1. Ti<sub>3</sub>Pd<sub>4</sub> intermetallic in R-3, neutral titanium-on-palladium antisite defect (14-fold site), periodic cell with 28 atoms: HSE06 density of states within about 0.4 eV of the Fermi level 0.645 states/eV per atom
2. Al3Ga3As2Sb4 in C222: r2SCAN density of states within about 0.4 eV of the Fermi level 0.340 states/eV per atom
3. rhombohedral chromium(III) chloride: LDA largest spin moment on one atom 2.694 μB; vs observed: ordered moment = 2.86 μB (single crystal, for Cr, 5.5 K, single-crystal neutron diffraction)
4. BeAg2SnS4 in I-4, In substituting for Sn, 1 in 4: r2SCAN lattice constant a 5.721 Å, lattice constant c 10.35 Å, mean distance from the doped site to its 4 nearest neighbours 2.464 Å, change in volume per atom -0.144 %
5. cesium ruthenium arsenide (CsRu<sub>2</sub>As<sub>2</sub>) in I4/mmm, (101) surface plane, film thickness 15.5 Å: HSE06 (remark: doubtful: it includes the strain energy of another functional's geometry) surface energy 1.03 J/m2
6. Fe2PtNi in I-4m2, (100) surface, 7.3 Å film: HSEsol computed band gap 0.00 eV
7. Ir3Rh2 in I4/mmm: HSE06 density of states within about 0.2 eV of the Fermi level 0.830 states/eV per atom
8. In6GaP3Sb4 in Cm: PBE0 computed band gap 0.87 eV
9. cesium potassium cadmium fluoride (Cs<sub>2</sub>KCdF<sub>6</sub>) in C2/m, neutral potassium-on-cesium antisite defect, 30-atom supercell, elemental reference states: r2SCAN defect formation energy 0.41 eV
10. PtPd<sub>4</sub>Cu<sub>4</sub> intermetallic in I4/mmm: PBEsol density of states within about 0.2 eV of the Fermi level 0.818 states/eV per atom
11. yttrium tungsten sulfide (Y<sub>5</sub>W<sub>2</sub>S<sub>12</sub>) in C2/m: PET-OMat-S (machine-learned potential) shear modulus (Hill average) 27.73 GPa, Young's modulus (Hill average) 74.27 GPa, highest zone-centre vibration of the computed cell 456.8 cm⁻¹, Poisson's ratio (Hill average) 0.339, longitudinal speed of sound in a polycrystal 4.994 km/s, transverse speed of sound in a polycrystal 2.463 km/s
12. LiGaSi<sub>2</sub>O<sub>6</sub> in C2/c: AM05 computed widest gap near the Fermi level 4.636 eV, computed gap between filled and empty levels 4.636 eV